Formula & Symmetry & Case & observed & Theory & V/N [Å³/atom] \\
\hline
MoAl4 & I4/m & - & - & r2SCAN+SOC & 15.1 \\
Al2Ga2N2PAs & Fmm2 & - & - & r2SCAN & 15.6 \\
Hf2TiN2 & R-3m & - & - & r2SCAN & 13.0 \\
WMo5C6 & P-6m2 & - & - & r2SCAN & 10.4 \\
CaPd2AsP3 & Imm2 & (001)-plane biaxial strain: -1.2% & - & r2SCAN & 19.5 \\
BaSn2S3 & I4/mmm & - & BaSn2S3 (P21/m): volume 26.70 Å³/atom (diffraction) & MS2 & 27.7 \\
LuSbO4 & C2/m & - & - & PBEsol & 14.8 \\
CuAl2Se4 & I-42m & - & - & r2SCAN & 23.3 \\
CsSrBiBr6 & P312 & (11-20)-plane biaxial strain: +0.8% & - & PBEsol & 44.0 \\
ordered AlP0.5As0.5 & P3m1 & - & - & SevenNet-0+D3(BJ) (machine-learned potential) & 21.5 \\
Nb4N3 & Cmmm & - & - & r2SCAN+D3(BJ) & 11.8 \\
ZrTaNiSi3 & Amm2 & - & - & r2SCAN & 15.5 \\
Mg3Rh2Au & Cmmm & - & - & r2SCAN+rVV10 & 15.3 \\
FeCuN & P4/nmm & - & - & SevenNet-l3i5 (machine-learned potential) & 10.1 \\
Ba2LaZrO6 & C2/m & - & - & PET-MAD-S 1.6 (machine-learned potential) & 16.8 \\
YTlSnI6 & P312 & - & - & PBEsol & 43.4 \\